1. HfNbAlC (P-3m1, no. 164), (10-10) facet, 13.9 Å film: DFT-r2SCAN work function 3.9 eV
2. Sc2O2Se (I4/mmm, no. 139), substitutional I impurity at the Se site, 1 in 5: PET-OMAD-S (machine-learned potential) substitution energy 0.7 eV
3. Mg3ZnO4 (P-43m): PBE0@PBE theoretical band gap 5.1 eV
4. La2Y2Sc3AlO12 (P-4): DFT-PBEsol (remark: doubtful) hole mass (harmonic mean over directions) 1.006 m_e
5. indium phosphide (InP), film, in (110) orientation,, about 8 Å thick, with Bi for the outermost P: DFT-HSE06 (remark: doubtful: the step to a band edge, which was taken from another method's bands, may not hold here) electron affinity 3.2 eV
6. alpha-Si3N4 (P31c), C substituting for N (site 2 of 4), 1 in 16: PBE+D3(BJ) (remark: doubtful) net spin moment of the cell 0.500 μB, largest spin moment on one atom 0.182 μB
7. Ag (Fm-3m), (001) surface, 6.1 Å film: DFT-PBE density of states within about 0.2 eV of the Fermi level 0.366 states/eV per atom
8. layered alpha-lithium aluminate, (11-20) facet, 5.6 Å film: PBE+D3(BJ) (remark: doubtful: it includes the strain energy of another functional's geometry) surface energy 2.7 J/m²
9. ScInSe3 (P3m1, no. 156), nanosheet, 1 layer: PBE+D3(BJ) cleavage energy 0.4 J/m²
10. KYS2 (R-3m), (11-20) surface, 6.1 Å film: DFT-r2SCAN theoretical band gap 2.2 eV [lab value: KYS2 (R-3m): optical gap 4.01 eV (at room temperature, from photoluminescence excitation spectra, on an Eu-doped single crystal)]
11. SnPt3S4Se4 (P2/m, no. 10), neutral S vacancy (site 2 of 2), 24-atom cell, from the pure elements: rVV10 defect formation energy 2.0 eV
12. NaAlSSe (R3m, no. 160): PET-OMAD-S (machine-learned potential) (remark: without LO-TO splitting) top optical phonon 399 cm⁻¹
13. ZrSnSe3Te (P3m1, no. 156), substitutional Bi impurity at the Sn site, 1 in 4: rev-vdW-DF2 (remark: doubtful: it includes the strain energy of another functional's geometry) substitution energy 0.5 eV
14. Nb2Mo3 (C2/m, no. 12), (100) facet, 13.0 Å film: r²SCAN+rVV10 work function 4.1 eV
15. Pd5Pt3Ge4Si4 (Pm, no. 6): PET-OMat-S (machine-learned potential) energy of formation -0.5 eV per atom
16. δ-TaNi3: SevenNet-l3i5 (machine-learned potential) volume 12 Å³ per atom [lab value: volume 12.22 Å³/atom (diffraction)]
17. Hf2Zr2N3 (R3m, no. 160): DFT-PBEsol lattice constant a 3.193 Å, lattice constant c 31.49 Å
18. ordered SnS0.5Se0.5 (R-3m, no. 166): DFT-HSE06 (remark: doubtful: the step to a band edge, which was taken from another method's bands, may not hold here) theoretical smallest direct gap 0.371 eV
19. tetragonal bismuth oxyiodide, nanosheet, 2 layers: HSEsol electron affinity 4.8 eV
20. LiFeVO4 (Cmcm, no. 63): DFT-r2SCAN net moment 0.6 μB per atom
21. Ti3Nb2CN4 (Cm, no. 8), substitutional Ta impurity at the Nb site (next to 2 C and 4 N), 25% Ta: vdW-DF-cx density of states within about 0.4 eV of the Fermi level 0.395 states/eV per atom
22. VSnSe4 (P2/m, no. 10), nanosheet, 2 layers: DFT-PBE density of states within about 0.2 eV of the Fermi level 0.478 states/eV per atom, spin polarisation near the Fermi level 61.60 %
23. CaCdBiF (P4/nmm), Se substituting for Bi, 1 in 8: DFT-r2SCAN substitution energy -1.3 eV
24. trirutile magnesium antimonate, (100) facet, 9.5 Å film: PBE0@PBE theoretical band gap 4.2 eV [lab value: bulk MgSb2O6 (P42/mnm): optical gap 4.3 eV (powder, optical)]
25. Sb2Se3 (Pnma), sheet, 1 layer: DFT (LDA) theoretical smallest direct gap 0.869 eV [lab value: bulk Sb2Se3 (orthorhombic, Pnma): smallest direct gap 1.17 eV (298 K)]
26. ordered Sn0.5Si0.5O2 (Pc, no. 7), substitutional N impurity at the O site (site 3 of 4), 6.25% N: PW91 net spin moment of the cell 1 μB, largest spin moment on one atom 0.310 μB
27. GeTiO3, Li substituting for Ge in a sheet, 1 in 6: SCAN (remark: doubtful) electron affinity 4.8 eV
28. ZrSiC2 (P63mc): HSE06@PBE theoretical band gap 1.6 eV
29. CSi5 (C2/m, no. 12), substitutional As impurity at the C site, 1 in 6: DFT-PBE substitution energy -0.7 eV
30. W2Mo (I4/mmm, no. 139), (001) facet, 18.9 Å film: DFT-PBEsol mean distance to the nearest neighbour 2.684 Å, distance between the film's outermost nuclei 16.95 Å, shortest distance between two atoms 2.612 Å
31. BC2P (Pmm2, no. 25): PET-OMAD-S (machine-learned potential) volume 8 Å³ per atom
32. Zr2Ti2VN5 (Imm2, no. 44), (010) facet, 6.5 Å film: DFT-PBEsol surface energy 1.4 J/m²